DFT results

[mBEEF] NbMo3C2N2 [P-3m1, trigonal]: calculated energy band gap = 0.00 eV
[r2SCAN meta-GGA] Sr2ZnPBi [P21/m]: calculated energy band gap = 0.63 eV
[HSE06 hybrid DFT] selenious anhydride (SeO2) [Fdd2, orthorhombic]: calculated energy band gap = 3.97 eV
[DFT (PBEsol)] Ba2LaTaS6 [R-3]: calculated energy band gap = 1.11 eV
[DFT-LDA] Pt2Ge2TeS [P21]: calculated energy band gap = 0.22 eV
[RS-DDH] CdZn3S3Se [R3m], on the lattice of MgZn3S3Se: calculated energy band gap = 2.65 eV
[GW (G₀W₀@HSE06)] CuHg2AlTe4 [I-4, tetragonal]: calculated energy band gap = 0.98 eV
[HISS] Sr2YLaIr [P4/mmm, tetragonal]: calculated energy band gap = 0.00 eV
[HSE06 hybrid DFT] sinoite (disilicon dinitride oxide), [001] axis strained uniaxially by -1.5%: calculated energy band gap = 6.67 eV
[B1WC] WSe2 [R3m], on the lattice of WS2: calculated energy band gap = 1.34 eV; vs expt.: WSe2 (P63/mmc): band gap = 1.2 eV (n-type)
[HSE06 hybrid DFT] Ga2AlNAs2 [I-4m2, tetragonal], at a pressure of 5 GPa: calculated energy band gap = 0.82 eV
[r2SCAN+SOC] ZrTi5Zn2In4 [I4mm]: calculated energy band gap = 0.00 eV
[HISS] Sr4As2ClBr [P2/m], -1% biaxial strain in the (100) plane: calculated energy band gap = 2.22 eV
[HSE06 hybrid DFT] In3AlP3As [Amm2, orthorhombic]: calculated energy band gap = 1.68 eV
[RS-DDH+SOC] Li2CaMgCl6 [R3]: calculated energy band gap = 8.61 eV
[mBJ] LiLaSe2 [P-3m1]: calculated energy band gap = 2.64 eV
[DFT-LDA] La2PdSi3 [Pmm2, orthorhombic]: calculated energy band gap = 0.00 eV
[r2SCAN+SOC] NiCu3 [Pm-3m]: calculated energy band gap = 0.00 eV; vs expt.: Cu0.75Ni0.25 (alloy, Fm-3m): band gap = 0 eV (metallic, no gap)
[GW (G₀W₀@HSE06)] CsSnTlCl6 [P312, trigonal]: calculated energy band gap = 3.84 eV
[HSE06 hybrid DFT] CdSn3Te4 [P4/mmm]: calculated energy band gap = 0.00 eV; vs expt.: CdSn3Te4 (rock salt, Fm-3m): optical gap = 0.8 eV (film, 298 K, direct, approximate, optical transmission)
[HSE06 hybrid DFT] rhombohedral tetraaluminium tricarbide [R-3m, rhombohedral], strained +3.38% in shear between [1-100] and [0001]: calculated energy band gap = 2.12 eV; vs expt.: unstrained Al4C3 (R-3m): band gap = 2.3 eV (single crystal, optical absorption)
[HISS] PtNiGe2Si2 [R-3m, rhombohedral], [0001] axis strained uniaxially by +2.4%: calculated energy band gap = 0.00 eV
[OFR2] CaRh3GaGe [P-6m2, hexagonal]: calculated energy band gap = 0.00 eV
[rVV10] HfZr3Ag8 [Immm, orthorhombic]: calculated energy band gap = 0.00 eV